Calculated properties

compound; space group; functional; result; observed
C14 LuMg2; -; isotropic Eliashberg theory in PBEsol; T_c (isotropic Migdal–Eliashberg) 0.1 K; -
O4SeTe; P21; r²SCAN+rVV10; V/N 14.1 A^3/atom; O4SeTe (P1): volume = 15.14 Å³/atom (diffraction)
Ga2MgOs; P42/mnm; DFT (PBE); "calculated density 7.89 g/cm3; signed distance to the hull of all other phases (positive above) 40 meV/atom; cohesive energy 3.94 eV atom⁻¹; density of states at the Fermi level 0.66 per eV per atom"; -
Li3UF6; P4mm; r²SCAN+U; calculated minimum direct energy gap 1.66 eV; -